Calculated properties

crystal  space group  case  functional  result  experimental value
Sr3Y2MoO9  P-3m1  -  DFT-PBEsol  theoretical smallest direct gap 1.887 eV  -
Bi₂O₂ClBr  -  two-dimensional (2D) nanosheet, in-plane strain: -2%, biaxial  hybrid DFT (HSE06)  theoretical smallest direct gap 4.322 eV  -
Cs3GeSb3  Cm  on the lattice of Cs3PbSb3  hybrid DFT (HSE06)  theoretical smallest direct gap 0.219 eV  -
SrTaCl7  P21/m  -  r2SCAN0  theoretical smallest direct gap 4.516 eV  -
magnesium lanthanum zirconium oxide (MgLa₂ZrO₆)  R3̄, no. 148  -  hybrid DFT (HSE06)  theoretical smallest direct gap 6.170 eV; median energy of the optical transitions 10.29 eV  -
O1-NiO₂  P3̄m1, no. 164  uniaxially strained by -3% along [0001]  HSE06+D3  theoretical smallest direct gap 2.747 eV  -
ZnGeO₃  P2₁/m, no. 11  -  LC-ωPBE  theoretical smallest direct gap 9.123 eV  -
Ga₇P₅Sb₂  R3m, no. 160  -  hybrid DFT (HSE06)  theoretical smallest direct gap 0.588 eV  -
C₁₀H₆Se₂  P1̄, no. 2  at 0.5 GPa  MS0  theoretical smallest direct gap 2.650 eV  -
GeSi₂O₆  C222, no. 21  -  DFT (r2SCAN)  theoretical smallest direct gap 5.416 eV  -
C₅FeS₅  C2/c, no. 15  -  HISS  theoretical smallest direct gap 3.183 eV  -
cadmium magnesium telluride (Cd₃Mg₂Te₅)  R3m, no. 160  biaxial ε∥ = +1.6%, (0001) plane  LAK  theoretical smallest direct gap 1.730 eV  Cd0.6Mg0.4Te (alloy, F-43m): band gap 2.35 eV (film, 5 K)
SiBr3  R-3  -  vdW-DF2  theoretical smallest direct gap 3.531 eV  -
magnesium mercury sulfide (MgHg₃S₄)  R3m, no. 160  -  GW (G0W0 from r2SCAN)  theoretical smallest direct gap 0.772 eV  -
stannite Ag₂ZnSnS₄  -  -  hybrid DFT (HSE06)  theoretical smallest direct gap 1.442 eV  -
ScB2N3  P63/m  -  r2SCAN+rVV10  theoretical smallest direct gap 2.499 eV  -